Task: estimate the DFT-r2SCAN result for Ti12SiO4N12 (I-43m).
Answer: mean atomic volume 10 A^3/atom

Task: estimate the DFT-HSE06 result for Hf2Al4C5 (R-3m).
Answer: mean atomic volume 12 A^3/atom

Q: What does DFT-r2SCAN give for tetragonal PdBi2?
A: The mean atomic volume is 25 A^3/atom.
Experimentally, PdBi2 (I4/mmm) has a volume of 24.46 Å³/atom (diffraction).

Q: What does HSE06+D3 give for (NH4)2ThW6(S2)6(S6)S2Br14 (R-3)?
A: The mean atomic volume is 23 A^3/atom.

Task: estimate the DFT-r2SCAN result for TiTa6V12WS38 (P3, No. 143).
Answer: mean atomic volume 19 A^3/atom

Task: estimate the DFT-r2SCAN result for Zn3MoN4 (Pmn2_1, No. 31).
Answer: mean atomic volume 12 A^3/atom
When Zn3MoN4 (Pmn21) is measured, the volume is 12.33 Å³/atom (295 K, diffraction).

Q: What does DFT-r2SCAN give for Ca5Mg4Si4 (I4/m, No. 87)?
A: The mean atomic volume is 24 A^3/atom.

Q: What does r2SCAN+rVV10 give for NpB6O12 (P1, No. 1)?
A: The mean atomic volume is 11 A^3/atom.

Task: estimate the r2SCAN+rVV10 result for NaNb4W2Bi (P4/nmm, No. 129).
Answer: mean atomic volume 20 A^3/atom

Q: What does r2SCAN+rVV10 give for Sn2SeS (P2_1/m, No. 11)?
A: The mean atomic volume is 26 A^3/atom.

Q: What does DFT-r2SCAN give for D019 YAl3 (P6_3/mmc, No. 194)?
A: The mean atomic volume is 20 A^3/atom.

Task: estimate the DFT-r2SCAN result for Ba8Ca2V6O25 (P3, No. 143).
Answer: mean atomic volume 17 A^3/atom

Task: estimate the DFT-r2SCAN result for LiY6Mg22 (R3m).
Answer: mean atomic volume 25 A^3/atom

Task: estimate the DFT-r2SCAN result for Dy2Ni2Sn (Immm, No. 71).
Answer: mean atomic volume 20 A^3/atom

Q: What does DFT-r2SCAN give for VNi5Zn2 (I4/mmm)?
A: The mean atomic volume is 11 A^3/atom.

Task: estimate the r2SCAN+rVV10 result for Bi2MgO4 (P2_1/c, No. 14).
Answer: mean atomic volume 15 A^3/atom

Task: estimate the r2SCAN+rVV10 result for MgCdZnS3 (Cc, No. 9).
Answer: mean atomic volume 22 A^3/atom

Task: estimate the r2SCAN+rVV10 result for HgCdP4 (P2_1/c, No. 14).
Answer: mean atomic volume 23 A^3/atom

Q: What does r2SCAN+rVV10 give for Cu4Ga3AlTe8 (C2)?
A: The mean atomic volume is 27 A^3/atom.

Task: estimate the r2SCAN+rVV10 result for Sc2SbSe2 (R-3m, No. 166).
Answer: mean atomic volume 26 A^3/atom

Q: What does DFT-r2SCAN give for MoIr2 (Cmcm)?
A: The mean atomic volume is 14 A^3/atom.

Q: What does DFT-r2SCAN give for BaCu2Si2 (I4/mmm, No. 139)?
A: The mean atomic volume is 19 A^3/atom.

Task: estimate the DFT-r2SCAN result for Ba5PtAuAl18 (P-1).
Answer: mean atomic volume 23 A^3/atom

Task: estimate the r2SCAN+rVV10 result for Y3ScS6 (P2_1/m, No. 11).
Answer: mean atomic volume 20 A^3/atom

Task: estimate the DFT-r2SCAN result for La2SiO4Te (Pbcm, No. 57).
Answer: mean atomic volume 17 A^3/atom

Task: estimate the DFT-HSE06 result for Mn2TiO5 (Cmc2_1, No. 36).
Answer: mean atomic volume 11 A^3/atom

Q: What does DFT-r2SCAN give for Ac2Pd2O7 (Fd-3m, No. 227)?
A: The mean atomic volume is 14 A^3/atom.

Q: What does DFT-r2SCAN give for RbHf3TiN5 (R3m, No. 160)?
A: The mean atomic volume is 13 A^3/atom.

Task: estimate the r2SCAN+rVV10 result for In2WO4 (C2).
Answer: mean atomic volume 19 A^3/atom

Task: estimate the DFT (LDA) result for Ta3V2BeSi3 (P6_3/mcm, No. 193).
Answer: mean atomic volume 13 A^3/atom

Task: estimate the DFT-HSE06 result for Zn10Ti19O48 (C2).
Answer: mean atomic volume 11 A^3/atom

Q: What does r2SCANh give for La16ZnPdIn14O48 (P-1, No. 2)?
A: The mean atomic volume is 14 A^3/atom.